Simulation summary

DFT-r2SCAN predicts that HfPdGeSi (space group Pmn2₁) has a calculated energy band gap of 0.00 eV.
DFT-r2SCAN predicts that CsCuC₂ (space group P4/mmm) (remark: without LO-TO splitting) has a highest-frequency Γ mode without LO–TO splitting of 1986 cm⁻¹. In experiments on CsCuC2 (P42/mmc), the highest zone-centre phonon is 1945 cm⁻¹ (powder, Raman).
MS2 gives LaAu2Si2 (space group I4/mmm) a calculated energy band gap of 0.00 eV.
DFT-PBEsol predicts that Au2AgNiIn2 (space group C2) (+3% biaxial strain in the (010) plane) (remark: without LO-TO splitting) has a highest-frequency Γ mode without LO–TO splitting of 212 cm⁻¹.
DFT-r2SCAN predicts that ordered Sr₀.₈Ba₀.₂O (space group I4/mmm) has a mass per unit volume of 5.215 g/cm^3, an average nearest-neighbor distance ⟨dNN⟩ of 2.551 Å, a unit cell dimension a of 3.713 Å, a c-axis length of 26.23 Å and an average distance from the O site to its 6 nearest neighbors of 2.625 Å.
DFT-HSE06 predicts that Ta₂V₂GeSi (space group P4mm) has a cell volume per atom of 14.7 Å³/atom.
DFT-PBEsol gives IrAgTe4 (space group P2/m) (at 1 GPa) a lowest ω_opt(Γ) (< 0 if imaginary) of 63.79 cm⁻¹.
DFT-r2SCAN gives MgY3Si2 (space group P4/mmm) a cell volume per atom of 23.6 Å³/atom.
DFT-PBEsol predicts that B2 NiMn (space group Pm-3m) (+3% uniaxial strain along [111]) (remark: without LO-TO splitting) has a highest-frequency Γ mode without LO–TO splitting of 261 cm⁻¹.
DFT-HSE06 gives ordered Mg₀.₅Zn₁.₅Pd (space group P6/mmm) (remark: without LO-TO splitting) a highest-frequency Γ mode without LO–TO splitting of 278 cm⁻¹.
DFT-PBEsol predicts that Ti2HfC (space group P63/mmc) has an average DOS within approximately ±0.2 eV of the Fermi level of 0.637 states/eV per atom, a modulus of rigidity (Hill average) of 69.08 GPa, a Young's modulus (Voigt–Reuss–Hill average) of 177.8 GPa, an elastic stiffness c11 of 275.7 GPa, an elastic stiffness c12 of 111.1 GPa and an elastic stiffness c13 of 67.28 GPa.
vdW-DF2 gives W2Mo4RuCu (space group Pmmm) a calculated energy band gap of 0.00 eV.